Formula; Space group; System; Method; Remark; Result; experimental value
Sr3PtCrO6; C2/c; -; DFT-r2SCAN; -; highest spin moment of any atom 3.630 μB; -
MgHgZn2Te4; P-4m2; -2.25% uniaxial strain along [100], other dimensions held; DFT-r2SCAN; -; average electron effective mass 0.11 m0; -
CoPdRu2Si8; #160; -; vdW-DF-C09; -; density of states within about 0.4 eV of the Fermi energy 0.373 states/eV per atom; -
CuFLuP; #160; -; PET-MAD-S 1.6 (machine-learned potential); without LO-TO splitting; maximum zone-center phonon frequency (no LO-TO splitting) 344 cm-1; -
Ba2BiO6Y; #123; -; HSEsol; -; computed E_gap 1.85 eV; -
CrCsLiO4; #216; (111)-plane biaxial strain: +3%, cell clamped out of plane; DFT-PBE; -; average electron effective mass 3.70 m0; -
ordered Sc0.6Al0.4N; #166; -3% isotropic strain within the (0001) plane; DFT-PBE; -; "E(ε) − E(0) 32.34 meV/atom; average in-plane normal stress (+ tensile, − compressive) -17.69 GPa"; -
chalcopyrite GeP2Zn; -; uniaxially strained by +1% along [001]; DFT-PBEsol; without LO-TO splitting; maximum zone-center phonon frequency (no LO-TO splitting) 383 cm-1; unstrained GeP2Zn (I-42d): highest zone-centre phonon 399 cm⁻¹ (optical phonon spectroscopy)